Simulation summary

| formula | space group | case | lab value | method | remark | result |
|---|---|---|---|---|---|---|
| intermetallic Ni₅Cu | #187 | (112̄0) face, 6.1 Å slab | - | HSE06 | doubtful | work function 4.17 eV |
| LaPt4CuGa2 | R-3m | - | - | r2SCAN+SOC | doubtful: it includes the strain energy of another functional's geometry | formation energy -0.75 eV/atom |
| CdCN₂ | #166 | Ga_Cd defect, 25% Ga doping | - | PBEsol | - | computed widest gap near the Fermi level 0.780 eV; computed gap between filled and empty levels 0.000 eV |
| intermetallic Y₈IrZn₂ | #12 | - | - | r²SCAN | - | shortest distance between two atoms 2.818 Å |
| intermetallic MgAuAg₃ | #15 | Cu_Mg defect, on 1 of 6 sublattice sites | - | HISS | - | density of states within about 0.4 eV of the Fermi level 0.220 states/eV per atom |
| Sn2Ge3Si3 | P3m1 | under -1.5% of biaxial strain in the (0001) plane (on the ordered crystal's own axes) | - | PBEsol | - | lattice constant a 4.033 Å; lattice constant c 13.55 Å |
| InCuHfSe₃ (indium copper hafnium selenide) | #63 | - | - | r²SCAN | - | lattice constant a 3.827 Å; lattice constant b 14.47 Å; lattice constant c 10.10 Å |
| Y3C2 | R-3m | (11-20) surface, 7.2 Å film | - | HSE06 | doubtful: it includes the strain energy of another functional's geometry | surface energy 1.45 J/m2 |
| CuSiO3 | Pmma | Sb substituting for Cu, 1 in 8 | undoped CuSiO3 (dehydrated dioptase, R-3): band gap = 3.52 eV (powder, 300 K, UV-VIS reflectance) | DSH | not the ground state; doubtful: the run may have ended in a false, metastable or unconverged electronic or spin state | computed widest gap near the Fermi level 5.033 eV; computed gap between filled and empty levels 0.960 eV |
| Pb₇S₂Se₃Te₂ | #2 | I_Se defect (site 1 of 2), on 1 of 6 sublattice sites | - | N12 | doubtful: it includes the strain energy of another functional's geometry | substitution energy 0.59 eV |
| Sc₂Co₂Si (scandium cobalt silicide) | #12 | neutral V_Co defect, 35 atoms per supercell | - | PBEsol | - | density of states within about 0.4 eV of the Fermi level 0.936 states/eV per atom |
| Bi₂WO₆ (bismuth tungsten oxide) | #41 | Ti_W defect, on 1 of 4 sublattice sites | - | r2SCAN+rVV10 | doubtful | computed widest gap near the Fermi level 1.280 eV |